Computed values

* ordered Ga0.8Al0.2As (space group R3m, No. 160): optB88-vdW calculated widest gap near the Fermi level 0.438 eV, calculated gap between filled and empty levels 0.438 eV [experimental value: Ga0.8Al0.2As (alloy, F-43m): band gap = 1.7 eV (film, host layers of quantum well solar cell)]
* AlBN2 (space group R3m, No. 160), Ga substitutional on Al, 1 in 7: HSE06@PBE calculated widest gap near the Fermi level 4.514 eV, calculated gap between filled and empty levels 4.514 eV
* Mg2Zn4S3Te3 (space group Cm), Ga substituting for Zn (next to 1 S and 3 Te), 1 in 12: r2SCAN meta-GGA calculated widest gap near the Fermi level 1.322 eV, calculated gap between filled and empty levels 0.000 eV
* frankdicksonite (BaF2), Cs substitutional on Ba, 25% Cs: PBE0 calculated widest gap near the Fermi level 7.806 eV, calculated gap between filled and empty levels 0.000 eV, net spin moment of the cell 1 μB, largest spin moment on one atom 0.120 μB [experimental value: undoped BaF2 (Fm-3m): band gap = 10.59 eV]
* ordered Sn0.5Ge0.5SSe, 2D slab: r2SCAN meta-GGA calculated widest gap near the Fermi level 0.726 eV, calculated gap between filled and empty levels 0.726 eV
* BaNCSCl (space group P21/m, No. 11), As substitutional on C, 25% As: HSE06@PBE (remark: doubtful) calculated widest gap near the Fermi level 1.690 eV
* YAlO3 (space group Imma), Zr substituting for Y, 1 in 8: HSE06@PBE calculated widest gap near the Fermi level 4.911 eV, calculated gap between filled and empty levels 1.264 eV, net spin moment of the cell 1 μB, largest spin moment on one atom 0.550 μB
* ordered InSe0.625S0.375 (space group Pm, No. 6): r²SCAN+D3(BJ)-ATM calculated widest gap near the Fermi level 0.936 eV, calculated gap between filled and empty levels 0.936 eV
* ferroelectric LiNbO3 (space group R3c), neutral Li vacancy, 40-atom cell: HSE06 hybrid DFT calculated widest gap near the Fermi level 4.131 eV, calculated gap between filled and empty levels 0.254 eV, net spin moment of the cell 1 μB, largest spin moment on one atom 0.203 μB [experimental value: undoped LiNbO3 (ferroelectric, R3c): optical gap = 3.78 eV (direct, optical absorption)]
* Ba3ZrHf2O9 (space group P4/mmm, No. 123), Ga substitutional on Hf, 1 in 4: RPBE (remark: doubtful: the moment doesn't fit the electron count, so bands are partly filled on this k-mesh) calculated widest gap near the Fermi level 3.327 eV, calculated gap between filled and empty levels 0.000 eV
* γ-InSe, S substitutional on Se (site 1 of 2), 1 in 14: HSE06@PBE calculated widest gap near the Fermi level 0.823 eV, calculated gap between filled and empty levels 0.823 eV [experimental value: undoped InSe (rhombohedral, R3m): band gap = 1.32 eV (indirect)]
* corundum-type In2O3, Ga substitutional on In, 1 in 12: PBE0 calculated widest gap near the Fermi level 3.511 eV, calculated gap between filled and empty levels 3.511 eV [experimental value: undoped In2O3 (corundum (α), R-3c): optical gap = 3.7 eV]
* ordered Mg0.4Zn0.6O (space group R3m, No. 160), F substitutional on O (site 1 of 5), 20% F: r²SCAN+rVV10 calculated widest gap near the Fermi level 0.362 eV, calculated gap between filled and empty levels 0.000 eV [experimental value: Mg0.4Zn0.6O (alloy, wurtzite, P63mc): optical gap = 4.35 eV (film, 298 K, approximate, excitonic absorption edge, barrier layers, optical transmittance)]
* kesterite Ag2ZnSnTe4, In substitutional on Sn, 1 in 4: DFT (PBEsol) calculated widest gap near the Fermi level 0.203 eV, calculated gap between filled and empty levels 0.000 eV
* wurtzite ZnS (space group P63mc, No. 186), neutral interstitial Li, 36-atom cell: DFT (PBE) calculated widest gap near the Fermi level 2.052 eV, calculated gap between filled and empty levels 0.000 eV [experimental value: undoped ZnS (2H, P63mc): band gap = 3.91 eV (2 K, gap at Gamma)]
* ordered Ge0.75Si0.25 (space group R3m, No. 160): r2SCAN meta-GGA calculated widest gap near the Fermi level 0.617 eV, calculated gap between filled and empty levels 0.617 eV
* willemite-II Si3N4 (space group I-43d, No. 220), Ge substitutional on Si, 1 in 12: HSE06@PBE calculated widest gap near the Fermi level 5.168 eV, calculated gap between filled and empty levels 5.168 eV [experimental value: undoped Si3N4 (amorphous): band gap = 5.0 eV (stoichiometric)]
* wurtzite MgTe (space group P63mc, No. 186), neutral Mg vacancy, under -0.75% of biaxial strain in the (0001) plane, 36-atom cell: B3LYP (remark: doubtful: the step to a band edge, which was taken from another method's bands, may not hold here) calculated widest gap near the Fermi level 2.561 eV, calculated gap between filled and empty levels 0.586 eV [experimental value: undoped MgTe (β, wurtzite, P63mc): band gap = 3.49 eV (direct)]
* NaInO2 (space group R-3m): mBJ calculated widest gap near the Fermi level 4.319 eV, calculated gap between filled and empty levels 4.319 eV [experimental value: band gap = 3.9 eV (powder)]
* ZnI2O6 (space group P21, No. 4): HSE06@PBE calculated widest gap near the Fermi level 4.749 eV, calculated gap between filled and empty levels 4.749 eV [experimental value: band gap = 3.9 eV (powder, optical absorption edge)]
* ordered W0.75Mo0.25Se2 (space group Pmm2, No. 25): GFN1-xTB (tight binding) calculated widest gap near the Fermi level 1.199 eV, calculated gap between filled and empty levels 1.199 eV
* ScBiO3 (space group R3c, No. 161), Ti substitutional on Sc, 1 in 6: DFT (PBEsol) (remark: doubtful: the moment doesn't fit the electron count, so bands are partly filled on this k-mesh) calculated widest gap near the Fermi level 2.828 eV, calculated gap between filled and empty levels 0.000 eV
* Ag3AsS3 (space group R3c): DFT-LDA calculated widest gap near the Fermi level 0.753 eV, calculated gap between filled and empty levels 0.753 eV [experimental value: band gap = 2.0 eV (approximate)]
* AlGa3P4 (space group P-43m), neutral P vacancy, 32-atom cell: DFT (PBEsol) calculated widest gap near the Fermi level 0.870 eV, calculated gap between filled and empty levels 0.000 eV
* H2NiO2 (space group P-3m1), neutral O vacancy, 45-atom cell: r²SCAN+rVV10 calculated widest gap near the Fermi level 1.979 eV, calculated gap between filled and empty levels 1.979 eV [experimental value: undoped H2NiO2 (P-3m1): band gap = 3.5 eV (powder, UV-Vis diffuse reflectance edge)]
* BaPbS2O8 (space group Pmc21, No. 26), neutral O vacancy (site 6 of 6), 24-atom cell: PBE0@PBE calculated widest gap near the Fermi level 5.260 eV, calculated gap between filled and empty levels 5.260 eV
* Au3AsS3 (space group R3c): HSE06@PBE calculated widest gap near the Fermi level 1.920 eV, calculated gap between filled and empty levels 1.920 eV
* GaAl2As3 (space group I-4m2, No. 119), neutral antisite Al on the Ga sublattice, 30-atom cell: HSE06@PBE calculated widest gap near the Fermi level 2.081 eV, calculated gap between filled and empty levels 2.081 eV
* Ga5AlN6 (space group P31m, No. 157), C substitutional on N (site 3 of 3), 16.7% C: mBJ calculated widest gap near the Fermi level 3.035 eV, calculated gap between filled and empty levels 0.000 eV
* fergusonite YNbO4 (space group C2/c, No. 15), N substitutional on O (4-fold site), 12.5% N: DFT (PBE) calculated widest gap near the Fermi level 2.304 eV, calculated gap between filled and empty levels 0.407 eV [experimental value: undoped YNbO4 (C2/c): optical gap = 4.3 eV (luminescence excitation spectrum)]
* ordered W0.5Mo0.5Se2 (space group Pmmn, No. 59): r²SCAN+rVV10 calculated widest gap near the Fermi level 1.001 eV, calculated gap between filled and empty levels 1.001 eV [experimental value: W0.5Mo0.5Se2 (monolayer, P63/mmc): optical gap = 1.57 eV (monolayer, 300 K, photoluminescence)]
* Zn3InAlO6 (space group R3m, No. 160), neutral O vacancy (site 6 of 6), 33-atom cell: DFT (PBEsol) calculated widest gap near the Fermi level 1.020 eV, calculated gap between filled and empty levels 1.020 eV